Calculated properties

monoclinic Rb2Mn3SnAs4 (No. 8) was studied in HSE06, where its theoretical minimum vertical gap between the valence and conduction bands equals 0.68 eV.
monoclinic CaU2N4 (No. 13) was studied in the learned potential PET-OMATPES, at its own relaxed structure and not DFT's, where its volume from machine-learning force field relaxation without DFT refinement equals 17.44 A^3/atom, its formation energy E_f from a purely MLIP-based relaxation equals -1.506 eV per atom and its energy above hull (E_hull) from relaxation with only a machine learning interatomic potential equals 110 meV atom⁻¹.
Within PBE, monoclinic Sr2TaVO6 (No. 12) is found to have a formation energy per atom of -2.88 eV per atom.
Within r2SCAN, CsCl-type ScCu is found to have a total magnetic moment per atom of 0.00 μB per atom.
orthorhombic B3O4F (No. 36) was studied in evGW0 from r2SCAN, where its minimum direct band gap (evGW0) equals 11.99 eV.
Within r2SCAN, ν-DyBO3 (P-1) is found to have a volume per atom of 11.0 A^3/atom.
Within r2SCAN+rVV10, RbReBr5 (C2/m) is found to have a volume per atom of 30.4 A^3/atom.
rhombohedral Rb3NaMnCl6 (No. 166) was studied in r2SCAN+U+rVV10, where its volume per atom equals 30.9 A^3/atom.
When TbTiSi (P4/nmm) is measured, the volume is 20.44 Å³/atom (diffraction). Within r2SCAN, tetragonal TbTiSi (No. 129) is found to have a volume per atom of 20.8 A^3/atom.
tetragonal titanium diantimonide (TiSb2) (No. 140) was studied in derived from the RPA on formation and cohesion (on PBEsol's orbitals), where its compound formation energy per antimony atom in the random phase approximation equals -0.72 eV.
In experiments on LaP (Fm-3m), the formation enthalpy is -72.2 kcal/mol (NaCl type). rock-salt LaP (Fm-3m) was studied in PBE, where its formation energy per atom equals -1.59 eV per atom.
orthorhombic aluminum phosphide (AlP) (No. 39) was studied in HSE06, where its total magnetic moment per atom equals 0.00 μB per atom.
Within r2SCAN, cubic copper(III) fluoride (CuF3) (No. 204) is found to have a formation energy per atom of -1.65 eV per atom.
Within r2SCANh, tetragonal Li5Cu3S4 (No. 111) is found to have a formation energy per atom of -1.03 eV per atom.
monoclinic La2CoGaO6 (No. 11) was studied in r2SCAN+U, where its formation energy per atom equals -2.80 eV per atom.
monoclinic silver cyanate (AgOCN) (No. 11) was studied in HSE06, where its theoretical band gap equals 4.44 eV.